[r2SCAN+rVV10] niobium selenide (Nb2Se3) (P63/mmc, #194): cell volume per atom = 20.2 Å3/atom [measured: Nb2Se3 (P21/m): volume = 20.02 Å³/atom (diffraction)]
[r2SCAN+rVV10] Ba3Pb6Te2Se7 (P-31m, #162): cell volume per atom = 32.5 Å3/atom
[r2SCAN] Nb2CBi2 (P-3m1): cell volume per atom = 21.2 Å3/atom
[r2SCAN+U] calcium iron oxide (Ca2Fe2O5) (Cmc21, #36): cell volume per atom = 11.6 Å3/atom [measured: Ca2Fe2O5 (Pnma): volume = 12.38 Å³/atom (diffraction)]
[r2SCAN+rVV10] copper scandium indium sulfide (CuSc2InS4) (P2/m, #10): cell volume per atom = 20.1 Å3/atom
[r2SCAN] Ti5Ru6Sb3 (R3m): cell volume per atom = 16.6 Å3/atom
[r2SCAN+rVV10] Ba3SiO (Cmcm): cell volume per atom = 32.0 Å3/atom
[r2SCAN] thallium cerium oxide (Tl2CeO3) (C2/m, #12): cell volume per atom = 18.7 Å3/atom
[r2SCAN] ZnSc2Se4 (Fd-3m): cell volume per atom = 23.8 Å3/atom
[r2SCAN] HfTaB2C (R3m): cell volume per atom = 10.4 Å3/atom
[r2SCAN+rVV10] AgPdIn2Te4 (I-42m): cell volume per atom = 32.1 Å3/atom
[r2SCAN] LaThB4C2 (R-3m, #166): cell volume per atom = 12.7 Å3/atom
[PBEsol] Ca-Fe-Ni compound CaFe2Ni3 (P6/mmm, #191): cell volume per atom = 13.7 Å3/atom
[r2SCAN+rVV10] silver gold selenide (AgAuSe2) (C2/m, #12): cell volume per atom = 22.3 Å3/atom
[r2SCAN] neodymium scandium germanide (NdScGe) (I4/mmm, #139): cell volume per atom = 24.9 Å3/atom
[r2SCAN] LiTlF4 (P63mc): cell volume per atom = 12.8 Å3/atom